DFT results

Zr4Co7Ge6 in Im-3m, Mn dopant on a Zr site, 12.5% Mn-doped; r²SCAN (remark: doubtful: the cells may be in different spin or electronic states, so their differences needn't come from the stated change); unit-cell parameter a 7.848 Å; ΔV/V (per-atom volumes) 0.844 %
MgBrAt in C2/m, two-dimensional structure, 2-layer; HSE06+D3; electron affinity 2.62 eV
Sc2Pd2Pb in P4/mbm, neutral Pb-site vacancy, supercell of 30 atoms; r2SCAN+SOC; density of states within about 0.4 eV of the Fermi energy 0.572 states/eV per atom
AgAl7 in R-3m, (11-20)-oriented surface, 7.2 Å thick film; GGA-PBEsol; vacuum work function 4.09 eV
Ga5NAs4 in Imm2, (100)-oriented surface, 5.8 Å thick film; r²SCAN; electron affinity 4.52 eV
FeAl in Pm-3m; PBEsol+DMFT; maximum long-time d-shell magnetic moment in the paramagnetic phase 0.563 μB; largest unscreened (instantaneous) d-shell local moment 1.721 μB
TiPdNiSn in F-43m, neutral Ni-on-Pd antisite, supercell of 32 atoms; HISS; density of states within about 0.4 eV of the Fermi energy 0.384 states/eV per atom
RhCo4Pt3 in C2/m, (010)-oriented surface, 6.6 Å thick film; r²SCAN; mean nearest-neighbour distance 2.471 Å; separation of the film's two opposite outermost atomic planes 5.352 Å; shortest interatomic distance d_min 2.362 Å
Sr3Ga8 in C2/m; HISS; density of states within about 0.4 eV of the Fermi energy 0.277 states/eV per atom
CdMgZnS3 in Pm; vdW-DF3-opt1 (remark: doubtful: it includes the strain energy of another functional's geometry); excess enthalpy over a mechanical mixture of R3m CdZn2S3 and R3m CdMg2S3 5.630 meV/atom
Ba3Sr3Au4Zn4As8 in C2/m; N12 (remark: doubtful: it includes the strain energy of another functional's geometry); formation energy -0.65 eV/atom
At2Br in C2, two-dimensional structure, number of layers: 1; DFT-LDA; m_h* (harmonic average over directions) 0.766 m0
chalcopyrite CuAlS2, Bi dopant on a S site, substitution level 1/16; DFT-LDA; calculated largest energy gap near the Fermi level 0.767 eV; calculated E_gap (HOMO-LUMO) 0.000 eV; vs measured: undoped CuAlS2 (I-42d): band gap = 3.49 eV (300 K, optical)
HNiOCl in P63mc, (11-20)-oriented surface, 8.3 Å thick film; HISS (remark: doubtful: it includes the strain energy of another functional's geometry); specific surface energy 0.37 J/m^2
HfZrV4 in F-43m, W dopant on a Hf site, substitution level 1/4; DFT-LDA (remark: doubtful: it includes the strain energy of another functional's geometry); substitution energy -0.17 eV
SnGe2Si4 in P1, Tl dopant on a Sn site (next to 1 Ge, 1 Si and 2 Sn), substitution level 1/4; HSE; density of states within about 0.4 eV of the Fermi energy 0.035 states/eV per atom